Simulation summary

| formula | symmetry | case | theory | V/N [Å³ per atom] | experiment |
|---|---|---|---|---|---|
| scandium lead oxide Sc3PbO | Pm-3m | - | HSE06 | 17.7 | - |
| Ti8NiCu3 intermetallic | P4/mmm | - | PBEsol | 14.7 | - |
| anatase TiO2 | - | - | LAK | 11.7 | volume = 11.36 Å³/atom (diffraction) |
| palladium hafnium germanide Pd2HfGe2 | I4/mmm | - | SevenNet-l3i5 (machine-learned potential) | 17.3 | - |
| α-KrF2 | I4/mmm | at 1 GPa | r2SCAN+D3(BJ) | 16.9 | - |
| Fe4STe3 | P4mm | - | rev-vdW-DF2 | 20.1 | - |
| MoW2S4Se2 | P-3m1 | - | GFN1-xTB (tight binding) | 17.2 | - |
| Co2PtNi3 | P3m1 | -3.6% biaxial strain in the (0001) plane | EAM (force field) | 11.1 | - |